First-principles data

1. Sc6Ru5Ge (Immm), (001) surface, 13.5 Å film: SevenNet-0 (machine-learned potential) surface formation energy 1.59 J/m^2
2. Cu2CdSnSe2Te2 (Fmm2), Zn_{Cu}, 1 in every 8 substituted: DFT-r2SCAN a 8.652 Å, unit-cell parameter b 8.578 Å, c 11.96 Å, average distance from the dopant site to its 4 nearest neighbors 2.579 Å, change in average atomic volume 1.506 %
3. cesium yttrium tin chloride (CsYSnCl6) (P312): DFT-HSE06 calculated maximum bandgap in the neighbourhood of the Fermi energy 4.809 eV, calculated ε(lowest unoccupied) − ε(highest occupied) 4.809 eV
4. Hf2TaC2N (11-20) surface (P3m1), 9.6 Å thick: DFT-PBEsol density of states within about 0.2 eV of the Fermi energy 0.351 states/eV per atom
5. yttrium manganese platinum silicide (Y2MnPt3Si4) (P-4m2), V_{Pt}^{0} (4-fold site), simulation box of 30 atoms: DFT-PBEsol density of states within about 0.4 eV of the Fermi energy 0.546 states/eV per atom, spin polarization near the Fermi level -18.55 %, net magnetic moment of the simulation cell (spin only) 4.258 Bohr magnetons, maximum atom-resolved spin moment 2.201 Bohr magnetons
6. Sc6PTe3Se2 (C2/m): DFT-HSE06 density of states within about 0.4 eV of the Fermi energy 0.346 states/eV per atom
7. ScHfZn2 intermetallic (Fm-3m): DFT-r2SCAN a 6.604 Å, ρ 8.170 g/cc, average nearest-neighbor distance ⟨dNN⟩ 2.859 Å, minimum atomic pair distance r_min 2.859 Å
8. Pu2Zn3Pd (R-3m): DFT-HSE06 (remark: not the ground state; doubtful: it includes the strain energy of another functional's geometry) ΔH_mix relative to PuZn2 (Fd-3m) and PuPd2 (Fd-3m) -138.7 meV/atom
9. ZrTiPd (P4/mmm): DFT-PBEsol density of states within about 0.2 eV of the Fermi energy 0.745 states/eV per atom, G_Hill 51.16 GPa, Young's modulus (Voigt–Reuss–Hill average) 137.2 GPa, C11 213.8 GPa, C12 93.66 GPa, C13 128.3 GPa
10. hafnium vanadium antimonide (Hf6VSb2) (P-62m): MACE-MPA-0 (machine-learned potential) bulk modulus 103 GPa
11. Sr3BSbO3 (P63/mmc), Sn substituting for Sb, 1 in 6: DFT-HSE06 calculated maximum bandgap in the neighbourhood of the Fermi energy 1.642 eV, calculated ε(lowest unoccupied) − ε(highest occupied) 0.547 eV, net magnetic moment of the simulation cell (spin only) 1 Bohr magnetons, maximum atom-resolved spin moment 0.275 Bohr magnetons
12. Rb3OI (P63/mmc), neutral I vacancy, 30-atom cell: DFT (LDA) (remark: doubtful: the run may have ended in a false, metastable or unconverged electronic or spin state) net magnetic moment of the simulation cell (spin only) 0.000 Bohr magnetons, maximum atom-resolved spin moment 0.000 Bohr magnetons
13. La2SeF2Cl2 (R-3m), V_{La}^{0}, 28-atom host supercell, chemical potentials taken from the elemental phases: optB88-vdW (remark: doubtful: it includes the strain energy of another functional's geometry) formation enthalpy 9.75 eV
14. In6GaP5As2 (Cm), V_{In}^{0} (site 3 of 6), 42-atom host supercell, chemical potentials taken from the elemental phases: DFT-r2SCAN (remark: doubtful) formation enthalpy 3.52 eV
15. BeAg2SiSe4 (I-4), Co_{Ag} (site 1 of 2), 1 in every 10 substituted: DFT-PBEsol substitution energy E_sub 1.20 eV
16. LaPdGa (P-6m2): r2SCAN+SOC density of states within about 0.4 eV of the Fermi energy 0.708 states/eV per atom
17. lanthanum rhodium silicide (LaRhSi2) (P21/m), (100) surface plane, 8.8 Å thick: OFR2 vacuum work function 2.73 eV
18. YAuIn intermetallic (P-62m): DFT-r2SCAN E_f -0.88 eV/atom
19. Ga5AlAs4Sb2 (P3m1), Si_{Sb} (next to 4 Ga), 1 in every 8 substituted: BEEF-vdW calculated ε(lowest unoccupied) − ε(highest occupied) 0.000 eV
20. ordered Hg0.5Zn0.5Te (100) surface (Pna21), 7.7 Å thick: PET-OMat-S+D3(BJ) (machine-learned potential) surface formation energy 0.32 J/m^2
21. Ba2TiO4 (P21/c), Fe substituting for Ti, 1 in 4: DFT-r2SCAN substitution energy E_sub 6.01 eV
22. ordered In0.2Ga0.8As0.8Sb0.2 (Cm), V_{As}^{0} (site 4 of 4), 30-atom host supercell, chemical potentials taken from the elemental phases: DFT-HSE06 (remark: doubtful: it includes the strain energy of another functional's geometry) formation enthalpy 3.85 eV
23. iridium nickel silver oxide (IrNi2AgO6) (R3), F_{O} (4-fold site), 1 in every 24 substituted: DFT-PBEsol (remark: doubtful) density of states within about 0.4 eV of the Fermi energy 0.691 states/eV per atom, spin polarization near the Fermi level -12.12 %, net magnetic moment of the simulation cell (spin only) 4.1 Bohr magnetons, maximum atom-resolved spin moment 1.165 Bohr magnetons
24. strontium platinum silicide (SrPtSi) (P4/nmm): DFT-r2SCAN average volume per atom 25.0 Å3/atom
25. CeScSi (I4/mmm): WC density of states within about 0.2 eV of the Fermi energy 3.009 states/eV per atom, spin polarization near the Fermi level 48.51 %, maximum atom-resolved spin moment 0.692 Bohr magnetons; vs experimental value: CeScSi (P-1): ordered moment = 1.51 μB (for Ce, 1.5 K, neutron powder diffraction)
26. MoNi5 intermetallic (Cmmm), Fe_{Ni} (site 3 of 3), 1 in every 30 substituted: DFT-PBEsol density of states within about 0.4 eV of the Fermi energy 1.077 states/eV per atom, spin polarization near the Fermi level -6.31 %, net magnetic moment of the simulation cell (spin only) 2.519 Bohr magnetons, maximum atom-resolved spin moment 1.954 Bohr magnetons
27. lanthanum zinc silicide (LaZnSi) (P63/mmc), V_{Zn}^{0}, 24-atom host supercell, chemical potentials taken from the elemental phases: DFT-PBEsol formation enthalpy 1.65 eV
28. YInGaN3, (100) film, about 11 Å thick (on the ordered crystal's own axes): AM05 conduction band minimum below the vacuum level 4.22 eV
29. ordered Hf0.5Ti0.5RhSi (Pmn21): DFT-PBEsol bulk modulus 204 GPa
30. scheelite-type SrMoO4 (I41/a), Ce_{Mo}, 1 in every 4 substituted: DFT-HSE06 calculated maximum bandgap in the neighbourhood of the Fermi energy 3.111 eV, calculated ε(lowest unoccupied) − ε(highest occupied) 1.095 eV, net magnetic moment of the simulation cell (spin only) 2 Bohr magnetons, maximum atom-resolved spin moment 0.440 Bohr magnetons
31. YRuCo2Ga4 intermetallic (R-3m), (10-10) surface plane, 4.7 Å thick: DFT (LDA) density of states within about 0.2 eV of the Fermi energy 0.847 states/eV per atom, spin polarization near the Fermi level -5.66 %, maximum atom-resolved spin moment 0.866 Bohr magnetons
32. LaPdSn intermetallic (Pnma), (001) surface plane, 11.9 Å thick: DFT-r2SCAN average nearest-neighbor distance ⟨dNN⟩ 2.805 Å, slab thickness between the outermost nuclei 10.51 Å, minimum atomic pair distance r_min 2.675 Å